We ran PBEsol on HSE06 bands + SOC on wurtzite BeSe (remark: doubtful) and found that its direction-averaged μe at 300 K is 491.6 cm² V⁻¹ s⁻¹, its basal-plane electron mobility at 300 K is 400.8 cm² V⁻¹ s⁻¹ and its μe,∥c (300 K) is 673.2 cm² V⁻¹ s⁻¹.

When InAl₃Ga₃P₄Sb₃ (Cm) (-1.5% biaxial strain in the (001) plane) is calculated with DFT-HSE06 (remark: without LO-TO splitting), the highest phonon wavenumber at q = 0 (without LO–TO splitting) is 442 1/cm.

We ran PBEsol+SOC on A15 Fe (+1.2% biaxial strain in the (001) plane) and found that its density of electronic states g(E) within roughly 0.2 eV on either side of the Fermi level is 1.156 states/eV per atom and its largest magnitude of the atomic orbital moment μL is 0.051 μB.

When V₄GaGe (P4/mmm) (-1% biaxial strain in the (001) plane) is calculated with SevenNet-l3i5 (machine-learned potential), the strain-induced change in total energy is 2.069 meV atom⁻¹ and the average in-plane stress (tensile positive) is -2.414 GPa.

When LiCu3TiTe4 (P-43m) (+4.5% biaxial strain in the (111) plane, other dimensions held) is calculated with PET-MAD-S 1.6 (machine-learned potential) (remark: without LO-TO splitting), the highest phonon wavenumber at q = 0 (without LO–TO splitting) is 282 1/cm.

We ran PET-OMat-S (machine-learned potential) on Zr₃InN (Pm-3m) and found that its bulk modulus B is 135 GPa.

We ran SevenNet-l3i5 (machine-learned potential) on ZnSc2O (R3m) and found that its cell volume per atom is 16.0 A^3/atom.

When InSiS3 (C2/m) is calculated with r²SCAN+D3(BJ), the static dielectric constant κ is 10.1.

When IrRu (Pmmn) is calculated with DFT-HSE06, the density of electronic states g(E) within roughly 0.2 eV on either side of the Fermi level is 0.669 states/eV per atom.

When ordered LiBa₀.₅Sr₀.₅P (P-3m1) is calculated with DFT-PBEsol, the hole effective mass mh* harmonically averaged over directions is 0.233 m_0, the Voigt–Reuss–Hill shear modulus is 34.29 GPa, the isotropic Young's modulus in the Voigt–Reuss–Hill (VRH) scheme is 82.12 GPa, the elastic constant C11 is 98.05 GPa and the elastic constant C12 is 19.70 GPa.

When BeZn₅Se₆ (P3m1) is calculated with PET-MAD-S 1.6 (machine-learned potential), the min. optical phonon freq. at Γ (imag. as negative) is 34.90 1/cm, the direction-averaged lattice contribution to the thermal conductivity at 300 K is 14.12 W/mK, the basal-plane (⊥ c) lattice thermal conductivity at T = 300 K is 15.19 W/mK, the c-axis lattice thermal conductivity at 300 K is 11.99 W/mK and the direction-averaged lattice contribution to the thermal conductivity at 300 K with every element isotopically pure is 14.89 W/mK.

When BeHgS₂ (P-4m2) is calculated with DFT (LDA), the bulk modulus B is 82 GPa.

When InGeTe2 (R-3m) is calculated with DFT-PBEsol, the density of electronic states g(E) within roughly 0.2 eV on either side of the Fermi level is 0.413 states/eV per atom, the average electron speed at the Fermi level is 7.502 10⁵ m/s, the direction-averaged Drude plasma frequency is 5.315 eV, the bare in-plane plasma frequency ωp,ab is 5.249 eV, the c-axis unscreened plasma energy is 5.446 eV and the (ρλ)_avg over directions is 15.12 10⁻¹⁶ Ω m².

We ran DFT-HSE06 on Ru₃As₂ (P-3m1) and found that its density of electronic states g(E) within roughly 0.2 eV on either side of the Fermi level is 0.367 states/eV per atom.

When RbKPdBr2Cl2 (P2/m) is calculated with DFT-PBEsol (remark: doubtful), the static dielectric constant κ is 5.4.

We ran DFT-r2SCAN on LaInTe₂ (R3m) (+1% uniaxial strain along [11-20]) and found that its static dielectric constant κ is 28.8.

When VRh (Cmmm) is calculated with SevenNet-l3i5 (machine-learned potential), the formation energy per atom is -0.39 eV per atom.

We ran DFT-HSE06 on CaMgBi (I4/mmm) and found that its elastic constant C33 is 82.89 GPa, its elastic constant C44 is 21.84 GPa, its Poisson's ratio (Voigt–Reuss–Hill average) is 0.231, its longitudinal wave velocity of the polycrystalline aggregate is 3.763 km s⁻¹, its polycrystalline shear wave velocity is 2.225 km s⁻¹ and its Debye temperature from elastic constants is 240.8 K.

We ran r²SCAN+D4 on ordered Cd₀.₇₅Zn₀.₂₅Te (R3m) (remark: doubtful: it includes the strain energy of another functional's geometry) and found that its formation energy per atom is -0.53 eV per atom.

When HgScAu₂Si₂ (P-6m2) (+4.5% biaxial strain in the (0001) plane) is calculated with DFT-HSE06, the cell volume per atom is 19.1 A^3/atom.

We ran DFT-PBEsol on ordered KInSi₀.₅Ge₁.₅O₆ (P1) and found that its average high-frequency dielectric constant is 3.483 and its direction-averaged n(0) is 1.866.

We ran LAK on MgRuGa (Pmmm) and found that its cell volume per atom is 18.7 A^3/atom.

We ran DFT-r2SCAN on MnAsSe4 (P-1) and found that its net magnetization is 0.40 Bohr magnetons per atom.

We ran DFT-PBEsol on Ge7S5SeTe (R3m) and found that its Voigt–Reuss–Hill shear modulus is 33.39 GPa, its isotropic Young's modulus in the Voigt–Reuss–Hill (VRH) scheme is 82.04 GPa, its elastic constant C11 is 121.4 GPa, its elastic constant C12 is 28.79 GPa and its elastic constant C13 is 30.99 GPa.

When ordered Sc₀.₅In₀.₅YN₂ (C2/m) is calculated with PET-OMat-S+D3(BJ) (machine-learned potential), the formation energy per atom is -1.44 eV per atom.

We ran DFT-PBEsol on CaTiCu₂Ge (I-4m2) and found that its density of electronic states g(E) within roughly 0.2 eV on either side of the Fermi level is 0.526 states/eV per atom, its Voigt–Reuss–Hill shear modulus is 37.85 GPa, its isotropic Young's modulus in the Voigt–Reuss–Hill (VRH) scheme is 99.89 GPa, its elastic constant C11 is 122.7 GPa, its elastic constant C12 is 84.98 GPa and its elastic constant C13 is 70.48 GPa.

When PdNi₂Ga (P4/mmm) is calculated with PET-OMat-S (machine-learned potential), the Debye temperature from elastic constants is 352.0 K.

We ran PBE0-1/3 on ordered Mg₀.₂₅Zn₀.₇₅Te (R3m) and found that its calculated E_gap is 3.39 eV. Measurements on Mg0.25Zn0.75Te (alloy, F-43m) find a band gap of 2.4 eV (UV-vis-NIR transmittance).

When In₂GaP₂As (I-4m2) (-1.5% biaxial strain in the (001) plane) is calculated with DFT-r2SCAN, the lattice strain Δd/d0 of the (001) planes is 1.473 %.

When La5ScIn2N2 (I4/mmm) is calculated with DFT-PBEsol, the calculated E_gap is 0.00 eV.

When NaZrO3 (C2/m) is calculated with DFT-HSE06, the formation energy per atom is -2.56 eV per atom.

We ran MACE-MPA-0 (machine-learned potential) on SrNiAuAg (R3m) (remark: without LO-TO splitting) and found that its highest phonon wavenumber at q = 0 (without LO–TO splitting) is 178 1/cm.